DFT results

Task: estimate the PBE result for SnTiPbBaO₆ in P4₂/mmc, tetragonal (-1.6% [001] uniaxial strain).
Answer: calculated band gap 2.71 eV

Task: estimate the r2SCAN result for WNbS₂Se₂ in P6̄m2, hexagonal (at 0.5 GPa).
Answer: calculated band gap 0.00 eV

Task: estimate the HSE06 result for TiNF in F4̄3m, cubic (at the lattice parameters of HfNF).
Answer: calculated band gap 2.80 eV

Task: estimate the PBEsol result for Pb₂KPCl₂ in P6̄m2, hexagonal.
Answer: calculated band gap 0.25 eV

Q: What does PBE give for HfSc₂SnO₆ in P4/mmm, tetragonal (at 6 GPa)?
A: The calculated band gap is 0.59 eV.

Task: estimate the mBJ result for Ga₂AlYN₄ in I4̄, tetragonal (-1.6% [001] uniaxial strain).
Answer: calculated band gap 3.26 eV

In the lab, unstrained La2O3 (P-3m1) shows a band gap of 6.0 eV (approximate).
Q: What does HSE06@PBE give for La₂O₃ in P6/mmm, hexagonal (under biaxial strain of +1% in the (0001) plane)?
A: The calculated band gap is 2.96 eV.

As measured, MoSeS (P3m1) has a band gap of 1.96 eV (film, 1 layer, 13 K, scanning tunnelling spectroscopy).
Q: What does r²SCAN+rVV10 give for MoSeS in C2/m, monoclinic (under biaxial strain of -1% in the (100) plane)?
A: The calculated band gap is 1.00 eV.

Q: What does HSE06 give for PtHfS₄ in P3m1, trigonal?
A: The calculated band gap is 1.45 eV.

Q: What does PBE+D3(BJ) give for an ultrathin sheet of Al₄TeSe₂S?
A: The calculated band gap is 1.64 eV.

Q: What does PBE+D3(BJ) give for SnHgSe2 in Cm (+0.5% biaxial strain in the (001) plane)?
A: The calculated band gap is 0.00 eV.

Task: estimate the PBE+D3(BJ) result for MoZrS₄ in P6̄m2, hexagonal (-1.5% [112̄0] uniaxial strain).
Answer: calculated band gap 0.00 eV

Task: estimate the PBE result for AlInPAs in P3m1, trigonal.
Answer: calculated band gap 1.04 eV

Task: estimate the PBEsol result for PdMgO₂ in Pmna, orthorhombic.
Answer: calculated band gap 0.81 eV

Q: What does vdW-DF-cx give for Ta2Al3C4 in P63/mmc?
A: The calculated band gap is 0.00 eV.

Q: What does WC give for an ultrathin sheet of VSSe?
A: The calculated band gap is 0.00 eV.

Q: What does HSE06 give for a sheet of Sb2Te3?
A: The calculated band gap is 1.02 eV.

Task: estimate the HSE06 result for PbCs₂GeI₆ in P4/mmm, tetragonal (at 6 GPa).
Answer: calculated band gap 0.46 eV

Task: estimate the PBEsol0 result for ZnMgSSe in P3m1, trigonal (uniaxial [0001] strain of +1.6%, laterally clamped).
Answer: calculated band gap 3.54 eV

Task: estimate the PBE0@PBE result for CaMgPCl in R3m.
Answer: calculated band gap 3.35 eV

In the lab, Cu (Fm-3m) at ambient pressure shows a band gap of 0 eV (a metal, no gap).
Task: estimate the LAK result for Cu in Fm3̄m, cubic (at 1.5 GPa).
Answer: calculated band gap 0.00 eV

In experiments on Ga0.5In0.5As (alloy), the band gap is 0.8 eV (polycrystal, 100 K, direct, n = 5e16 to 2.5e18 cm-3, photoconductivity).
Task: estimate the PBEsol result for GaInAs₂ in Cm, monoclinic (under biaxial strain of -1% in the (001) plane).
Answer: calculated band gap 0.00 eV

In the lab, CsI (Pm-3m) shows a band gap of 6.2 eV.
Task: estimate the HSE06@PBE result for CsCl-type CsI.
Answer: calculated band gap 4.57 eV

Task: estimate the HSEsol result for VHfTe₄ in P2/m, monoclinic.
Answer: calculated band gap 0.00 eV

Task: estimate the PBEsol result for Cd₂AsCl in P6̄m2, hexagonal.
Answer: calculated band gap 0.00 eV

Task: estimate the PBE result for W₂Ta in Fmmm, orthorhombic (under biaxial strain of +0.75% in the (001) plane).
Answer: calculated band gap 0.00 eV

Q: What does HSE06@PBE give for SnGe₂SiO₈ in Pmm2, orthorhombic?
A: The calculated band gap is 3.77 eV.

In experiments on Mg0.5Zn0.5O (alloy), the band gap is 4.5 eV (film).
Task: estimate the SCAN result for MgZnO2 in R3m (at 6 GPa).
Answer: calculated band gap 2.18 eV

Q: What does GW (G0W0 from LDA) give for GaLiC in P6₃/mmc, hexagonal?
A: The calculated band gap is 1.86 eV.

Q: What does PBE give for Pb₄CsAs₃ in P4/mmm, tetragonal?
A: The calculated band gap is 0.00 eV.

Task: estimate the RPBE result for HgCdSe₂ in P3m1, trigonal (+1.2% [11̄00] uniaxial strain).
Answer: calculated band gap 0.00 eV

Q: What does HSE06@PBE give for SnSiO4 in C2221 (+2% biaxial strain in the (001) plane)?
A: The calculated band gap is 4.88 eV.